epsilon-indium monoselenide
functional: r2SCAN+D3(BJ)
a-axis length: 4.023 Å
cell length c: 16.87 Å
calculated density: 5.443 g cm⁻³
mean nearest-neighbour distance: 2.643 Å
experimental value: a = 4.005, c = 16.64 Å (X-ray diffraction); InSe (phase not stated): density = 5.55 g/cm³

Al4PAs2Sb (R3m, No. 160), [0001] axis strained uniaxially by +1%
functional: r²SCAN
a-axis length: 4.055 Å
cell length c: 40.34 Å
calculated density: 3.559 g cm⁻³
mean nearest-neighbour distance: 2.461 Å
minimum distance from P to its nearest neighbors: 2.387 Å
longest P–X distance (X = first-shell neighbor): 2.451 Å

WPt2 (Immm), at 8 GPa
functional: r²SCAN
a-axis length: 2.747 Å
cell parameter along the b axis: 3.929 Å
cell length c: 8.230 Å
calculated density: 21.46 g cm⁻³
mean nearest-neighbour distance: 2.709 Å
minimum distance from Pt to its nearest neighbors: 2.690 Å

Al2Te2BrI (Cm, No. 8)
functional: HSE06+D3
a-axis length: 15.68 Å
cell parameter along the b axis: 4.111 Å
cell length c: 7.460 Å
calculated density: 3.899 g cm⁻³
mean nearest-neighbour distance: 2.467 Å
cell angle beta (conventional cell): 113.9 °